DFT results

According to PBEsol, Ca on the Hf site (14-fold site) in orthorhombic Hf3AlN in Cmcm (5.56% Ca doping) has an electronic density of states near the Fermi level (within about 0.4 eV) of 0.518 states/eV per atom.
According to r2SCAN, a neutral vacancy on the Hf sublattice in tetragonal HfTi2C3 in I4/mmm (30 atoms/cell) has an electronic density of states near the Fermi level (within about 0.4 eV) of 0.238 states/eV per atom.
According to r2SCAN, vanadium on the Ti site in hexagonal Ti3Cr2Si3 in P63/mcm (1/12 substitution) has an electronic density of states near the Fermi level (within about 0.4 eV) of 0.746 states/eV per atom.
According to optB86b-vdW, orthorhombic Sc3Ag2RhGe3 in Amm2 has an electronic density of states near the Fermi level (within about 0.4 eV) of 0.497 states/eV per atom.
According to r²SCAN-L, monoclinic Zr5TaAsN5 in Cm (closely spaced impurity pair) has an electronic density of states near the Fermi level (within about 0.4 eV) of 0.347 states/eV per atom.
According to r²SCAN-L, Fe3Si in Fm-3m has an electronic density of states near the Fermi level (within about 0.4 eV) of 0.817 states/eV per atom, a spin polarisation of the electronic states near the Fermi level of -14.02 % and a largest atomic spin magnetic moment of 2.529 μB. Experiment gives it an ordered moment of 1.35 μB (DO3 ordered, for Fe, polarized neutron diffraction).
According to LDA, MnCo4In in F-43m has an electronic density of states near the Fermi level (within about 0.4 eV) of 1.141 states/eV per atom, a spin polarisation of the electronic states near the Fermi level of -60.94 % and a largest atomic spin magnetic moment of 3.717 μB.
At the PBEsol level, MoSn2 in I4/mcm shows an electronic density of states near the Fermi level (within about 0.4 eV) of 0.495 states/eV per atom.
At the r2SCAN level, Sb on the Ta site in tetragonal Ta4N5 in I4/m (1/16 substitution) shows an electronic density of states near the Fermi level (within about 0.4 eV) of 0.185 states/eV per atom.
At the HSE06 level, Sn substituting for Ir in NbIr3 in Pm-3m (1 in 24) shows an electronic density of states near the Fermi level (within about 0.4 eV) of 0.270 states/eV per atom.
According to r2SCAN, a neutral vacancy on the Si sublattice (5-fold site) in triclinic Pt2GeSi2 in P-1 (30 atoms/cell) has an electronic density of states near the Fermi level (within about 0.4 eV) of 0.313 states/eV per atom.
At the PBEsol level, S on the C site in monoclinic La2Ru2CGe2 in C2/m (1/4 substitution) shows an electronic density of states near the Fermi level (within about 0.4 eV) of 0.554 states/eV per atom.
According to r²SCAN+rVV10+SOC, monoclinic Mg2Pd3Pb in C2/m has an electronic density of states near the Fermi level (within about 0.4 eV) of 0.359 states/eV per atom.
At the r2SCAN level, monoclinic Ir2Pt2Ni in C2/m shows an electronic density of states near the Fermi level (within about 0.4 eV) of 1.102 states/eV per atom, a spin polarisation of the electronic states near the Fermi level of -5.45 % and a largest atomic spin magnetic moment of 0.834 μB.
According to r²SCAN-L, a neutral vacancy on the Se sublattice (site 1 of 5) in trigonal HfTi4Se5Te5 in P3m1 (45 atoms/cell) has an electronic density of states near the Fermi level (within about 0.4 eV) of 0.533 states/eV per atom.
According to PBEsol, Mo substituting for Nb (site 2 of 2) in Ti2Si3Nb2C7 in Cm (1 in 6) has an electronic density of states near the Fermi level (within about 0.4 eV) of 0.320 states/eV per atom.
At the HSE06 level, neutral antisite Au on the Mg sublattice in rhombohedral SrMg2ScAu4 in R-3m (32 atoms/cell) shows an electronic density of states near the Fermi level (within about 0.4 eV) of 0.407 states/eV per atom.
At the r2SCAN level, La2Pd4Sb3As in P-4m2 shows an electronic density of states near the Fermi level (within about 0.4 eV) of 0.370 states/eV per atom.
At the HSE06 level, a neutral vacancy on the Cu sublattice (site 5 of 5) in orthorhombic SrMgCu10 in Pmmm (24 atoms/cell) shows an electronic density of states near the Fermi level (within about 0.4 eV) of 0.264 states/eV per atom.
According to r²SCAN+rVV10, neutral antisite Ru on the Cu sublattice in hexagonal RuNi2Cu in P-6m2 (36 atoms/cell) has an electronic density of states near the Fermi level (within about 0.4 eV) of 1.119 states/eV per atom, a spin polarisation of the electronic states near the Fermi level of -13.13 % and a largest atomic spin magnetic moment of 1.352 μB.
At the PBEsol level, NiPdAl2Pb2 in P-4m2 shows an electronic density of states near the Fermi level (within about 0.4 eV) of 0.337 states/eV per atom and an E_mix (ref. NiAlPb and PdAlPb, both F-43m) of 1.504 meV atom⁻¹.
According to r2SCAN, neutral antisite Al on the Ga sublattice in trigonal RuGa2Al6 in P31m (27 atoms/cell) has an electronic density of states near the Fermi level (within about 0.4 eV) of 0.264 states/eV per atom.
According to PBEsol, hexagonal MnFe6Ge in P-6m2 (remark: doubtful) has an electronic density of states near the Fermi level (within about 0.4 eV) of 1.084 states/eV per atom, a spin polarisation of the electronic states near the Fermi level of -5.05 % and a largest atomic spin magnetic moment of 2.386 μB.
At the r2SCAN level, Al on the Mg site in tetragonal MgPd4In3 in I4/mmm (1/4 substitution) shows an electronic density of states near the Fermi level (within about 0.4 eV) of 0.315 states/eV per atom.
At the WC level, trigonal Ba3Au2Zn2P4 in P-3m1 shows an electronic density of states near the Fermi level (within about 0.4 eV) of 0.158 states/eV per atom.
According to HISS, neutral antisite Cr on the Ga sublattice in tetragonal V4Cr3Ga in P4/mmm (32 atoms/cell) has an electronic density of states near the Fermi level (within about 0.4 eV) of 0.669 states/eV per atom.
According to HSE06, neutral antisite Mg on the Ba sublattice in rhombohedral Ba2Mg3Al in R-3m (24 atoms/cell) has an electronic density of states near the Fermi level (within about 0.4 eV) of 0.601 states/eV per atom.
At the PBEsol level, Zn substituting for Mg in MgIrP in Pnma (1 in 8) shows an electronic density of states near the Fermi level (within about 0.4 eV) of 0.325 states/eV per atom.
At the SG4 level, monoclinic Y8RuCu2 in C2/m shows an electronic density of states near the Fermi level (within about 0.4 eV) of 0.875 states/eV per atom.
According to r2SCAN, Ti on the Nb site in monoclinic PdNb2S6 in C2/m (1/6 substitution) has an electronic density of states near the Fermi level (within about 0.4 eV) of 0.177 states/eV per atom.
According to PBEsol, monoclinic Ba2ScP2 in C2/c has an electronic density of states near the Fermi level (within about 0.4 eV) of 0.586 states/eV per atom.
At the LDA level, tetragonal CrPt2Al in P4/mmm shows an electronic density of states near the Fermi level (within about 0.4 eV) of 0.649 states/eV per atom, a spin polarisation of the electronic states near the Fermi level of 42.08 % and a largest atomic spin magnetic moment of 2.806 μB.